DFT results

We ran DFT-PBEsol on CaCd2P2 (P-3m1) (-0.8% uniaxial strain along [11-20]) and found that its mean transverse strain ε_trans is 0.215 %.
We ran PET-OMAD-S (machine-learned potential) on CaTiNP (#160) and found that its mean atomic volume is 14 Å3/atom.
When CaC6 (Pm-3m) (on the lattice of CaB6) is calculated with DFT (LDA), the DOS within ~0.2 eV of EF is 0.513 states/eV per atom.
We ran revPBE on a 2D form of InGaSe2 (indium gallium selenide) and found that its frequency of the lowest Γ-point optical mode (negative values denote imaginary frequencies) is 44.49 cm^-1.
We ran DFT-PBEsol on Ag3Sb (silver antimonide) (#25) (-0.8% uniaxial strain along [100]) and found that its mean atomic volume is 19 Å3/atom. When unstrained Ag3Sb (Pmm2) is measured, the volume is 18.93 Å³/atom (diffraction).
We ran DFT-PBE on the Fe-Sn compound FeSn2 (#123) and found that its mean atomic volume is 21 Å3/atom. In the lab, FeSn2 (I4/mcm) shows a volume of 18.92 Å³/atom (295 K, diffraction).
We ran SevenNet-l3i5 (machine-learned potential) on RuCoAl2 (P4/mmm) (-0.8% biaxial strain in the (001) plane) and found that its frequency of the lowest Γ-point optical mode (negative values denote imaginary frequencies) is 139.1 cm^-1.
When Ru11Mo (Pmm2) (+3% uniaxial strain along [100]) is calculated with DFT-PBE, the mean atomic volume is 14 Å3/atom.
When Ga2AlN3 (gallium aluminum nitride) (#156) (P3m1 order with 17% unlike pairs) is calculated with PW91 (remark: doubtful: it includes the strain energy of another functional's geometry), the energy relative to the P3m1 ordering with 33% unlike pairs is -0.866 meV atom⁻¹.
We ran PET-OMAD-S (machine-learned potential) on MgZn5O6 (magnesium zinc oxide) (#164) (-3% uniaxial strain along [11-20], other dimensions held) and found that its strain-induced change in total energy is 8.829 meV atom⁻¹ and its uniaxial stress σ (positive in tension) is -10.13 GPa.
We ran HSE06@PBE on NaLiTa2O6 (sodium lithium tantalum oxide) (#146) and found that its calculated E_gap is 6.5 eV.
When Sr2PbZrO6 (Fm-3m) (at 7.5 GPa) is calculated with SCAN, the me* is 0.38 m₀.